Within PBEsol, LiTiRhPb in F-43m is found to have a static relative permittivity of 35.9. When Ca3Al3Si2NbO14 (P321) is measured, the static permittivity is 13.28 (single crystal, in the basal plane, resonance method). langasite-type Ca3Al3Si2NbO14 was studied in PBEsol, where its static relative permittivity equals 18.4. SrMgOTe in P6_3mc was studied in PBEsol, where its static relative permittivity equals 10.3. Within PBEsol, Ca2MgS3 in Cc (in the unit cell of Ca2MgSe3) is found to have a static relative permittivity of 7.8. LiScSnPbO6 in R3 was studied in PBEsol, where its static relative permittivity equals 16.7. Measurements on TeO2 (P41212) find a static permittivity of 23.4 (single crystal, 298 K). paratellurite (TeO2) was studied in PBEsol, where its static relative permittivity equals 26.2. Within r2SCAN, MgZn3Si4As8 in P1 is found to have a static relative permittivity of 12.0. LiCuGa2Se4 in I-4 (+1.5% uniaxial strain along [110]) was studied in PBEsol (remark: doubtful), where its static relative permittivity equals 10.9. Within PBEsol, ScHf2NbO8 in I-4 is found to have a static relative permittivity of 47.9. Within PBEsol, Al3GaO4 in P1 (uniaxial strain ε = +2.4% along [001]) is found to have a static relative permittivity of 7.4. Al2CF2 in P-3m1 was studied in r2SCAN (remark: doubtful: two programs disagree under PBEsol), where its static relative permittivity equals 28.8. Within PBEsol, AgInSiSe4 in I-4 (remark: doubtful) is found to have a static relative permittivity of 11.6. Within r2SCAN+D3(BJ), IrPS in P213 is found to have a static relative permittivity of 15.5. Within PBEsol, Ba2Ga2TaNbO10 in P-1 (+2.4% equibiaxial strain in (001)) is found to have a static relative permittivity of 27.6. Li3AgBr4 in I-42m was studied in PBEsol, where its static relative permittivity equals 5.2. Li2H4O2BrI in Pmm2 (uniaxial strain ε = +1% along [001]) was studied in r2SCAN+D3(BJ), where its static relative permittivity equals 11.4.